Simulation summary

## CaHBr in P4/nmm
G₀W₀@r²SCAN, before the exciton results
calculated band gap by G0W0, before the exciton: 6.62 eV

## Pt4Se3Br2 in I-4m2
r²SCAN+rVV10 results
density: 9.44 g/cm³
energy above competing phases: 36 meV/atom
cohesive energy: 4.28 eV/atom

## BaSbSe2F in P-1, No. 2
r²SCAN+rVV10 results
energy of formation: -1.94 eV per atom

## LiCa2Ir3 in P6_3/mmc, No. 194
r2SCAN meta-GGA results
energy of formation: -0.45 eV per atom

## LiCuO in I4/mmm, No. 139
HSE06 hybrid DFT results
volume: 11.4 Å³ per atom
experiment: volume = 11.50 Å³/atom (diffraction)

## LiMn4O8 in I4_1/a, No. 88
r²SCAN+U results
bulk modulus: 195 GPa

## BiMnVO5 in P-1
DFT (PBEsol) results
net moment: 0.00 μB per atom

## BaSc(BO3)(CO3) in R3c, No. 161
DFT (PBE) results
volume: 13.3 Å³ per atom

## CsKPt in P6_3/mmc, No. 194
HSE06 hybrid DFT results
calculated least direct gap: 2.13 eV

## Mn4NF5 in Cmmm, No. 65
r²SCAN+U results
largest atomic moment: 4.25 μB
magnetisation: 0.00 T
lead of parallel spins over the best other order: -70 meV per magnetic atom

## FeRuIrGa in F-43m, No. 216
r2SCAN meta-GGA results
largest atomic moment: 3.31 μB
magnetisation: 0.91 T
size of the spin polarisation at Fermi level: 59 %
lead of parallel spins over the best other order: 133 meV per magnetic atom

## Li2Ti3O6 in P-1
r2SCAN meta-GGA results
calculated band gap: 0.00 eV

## LaGdAu in I4mm
r2SCAN meta-GGA results
shear modulus: 24 GPa
Young's modulus: 63 GPa

## NaFeWO5 in P2_12_12_1, No. 19
r²SCAN+rVV10 results
largest atomic moment: 3.49 μB
magnetisation: 0.00 T
lead of parallel spins over the best other order: -308.3 meV per magnetic atom

## RbPbLu4Te4 in R-3m, No. 166
r2SCAN meta-GGA results
shear modulus: 27 GPa
Young's modulus: 67 GPa

## NH4P in P-1, No. 2
PBE+D3 results
volume: 10.5 Å³ per atom